Simulation summary

trigonal MgGeNP (#156)
functional: MACE-MPA-0 (machine-learned potential)
volume: 16.7 Å³ per atom

AlInN2 (P-4m2)
functional: PET-OMat-S (machine-learned potential)
volume: 13.1 Å³ per atom

cubic tantalum (Ta) (#229)
functional: DFT (r2SCAN)
volume: 18.1 Å³ per atom
lab value: volume 18.01 Å³/atom (diffraction)

monoclinic In3Al3AsPSb4 (#8)
functional: DFT (PBE)
volume: 30.3 Å³ per atom